DFT results

MgSr$_{2}$TeO$_{6}$ in No. 148 by DFT (r2SCAN) => energy of formation -2.55 eV per atom
SnCsI$_{3}$ in No. 47 by DFT (r2SCAN) => density-of-states mass of the electrons 1.297 mₑ, electron mass in the lightest direction 0.062 mₑ, electron mass in the heaviest direction 14.54 mₑ, electrons' distance to the next band at their edge 0.88 eV, density-of-states mass of the holes 0.688 mₑ, hole mass in the lightest direction 0.125 mₑ
Ba$_{3}$K$_{3}$AsP$_{2}$ in No. 189 by r2SCAN+rVV10 => density 3.73 g/cm³, energy above competing phases 56 meV/atom, cohesive energy 3.05 eV/atom
zincblende ZnS by r2SCAN, at 300 K with vibrations => volume at 300 K with vibrations by r2SCAN 19.75 Å³ per atom [observed: volume 19.78 Å³/atom (diffraction)]
Y$_{3}$LiSiS$_{7}$ in No. 173 by r2SCAN+rVV10 => energy above competing phases -27 meV/atom
Cu$_{8}$Sr$_{3}$BaO$_{16}$ in No. 47 by DFT (r2SCAN) => volume 14.3 Å³ per atom
GaCoRh$_{2}$ in No. 225, transition: Curie by PBE linear response, mean field => mean-field Curie temperature by linear response 780 K
Ru$_{2}$NaAs$_{2}$ in No. 139 by r2SCAN+rVV10 => calculated band gap 0.00 eV
TeO3 in R-3c, temperature: 300, bands: hse06, carriers: holes, doping: 19 by strained cells' stresses (r2SCAN) => longitudinal modulus, as AMSET was given it 267 GPa
AlMo$_{2}$Nb in No. 131 by r2SCAN+rVV10 => net moment 0.00 μB per atom
CuAg$_{3}$I$_{3}$Br in No. 160 by r2SCAN+rVV10 => energy of formation -0.25 eV per atom
Ga$_{3}$ZrSiTe in No. 129 by DFT (r2SCAN) => width of the hyperbolic range of photon energy 0.05 eV, chroma C* 1, lightness L* 86, redness a* 0.00, yellowness b* 1, least plasma energy over polarisations 2.14 eV